Ag2CdSiTe3Se [Cm], (001) surface | r2SCAN+rVV10 | surface energy per unit area 0.3 J/m2
Tl5Nb2S4Cl9 [Immm] | r2SCAN+rVV10 | density 5.37 g/cc | energy above the convex hull of competing phases -8 meV/atom | cohesive energy (E_coh) 3.73 eV per atom
Tm2PbTe [I4_1/amd], (101) face | r2SCAN+rVV10 | vacuum work function 3.6 eV
Ruddlesden-Popper Sr2ZrO4, (100) face | r2SCAN+rVV10 | surface energy per unit area 1.1 J/m2
Gd2Al3 [Fdd2], (331) face | RPBE | H adsorption energy (RPBE) -0.79 eV | DFT-RPBE OH adsorption energy -2.18 eV | H adsorption energy minus OH adsorption energy (RPBE) 1.39 eV
Y2Si [Pnma] | r2SCAN | shear modulus 41 GPa | Young modulus 103 GPa
Cu4ZrTe4 [I-42m], (112) surface | r2SCAN+rVV10 | surface energy per unit area 0.6 J/m2
Ba24Ge7SiO40 [I-4m2] | r2SCANh | magnetic moment 0.0 μB per atom
Y3GaO6 [Cmc2_1] | DD-RSH-CAM | calculated fundamental gap at the DD-RSH-CAM level 6.81 eV; vs experiment: band gap = 5.49 eV (powder, UV-visible absorption)
Cu3InTe4 [P-4m2] | r2SCAN+rVV10 | bulk elastic modulus 58 GPa
SnBrCl [Pnma], H interstitial | the study of a defect in DD-RSH-CAM (with r2SCAN+rVV10's lattice and size correction) | defect acceptor level above the VBM (DD-RSH-CAM) 2.24 eV | DD-RSH-CAM energy separation between the deepest defect level and the nearer of the VBM and CBM 1.68 eV | interstitial H donor level below the CBM (DD-RSH-CAM) 1.68 eV | H⁺ interstitial formation energy for E_F at the top of the valence band (DD-RSH-CAM, chemical potential set by H2 gas) -0.43 eV
lanthanum zirconate (La2Zr2O7) [Cmc2_1] | HSE06 | magnetic moment 0.0 μB per atom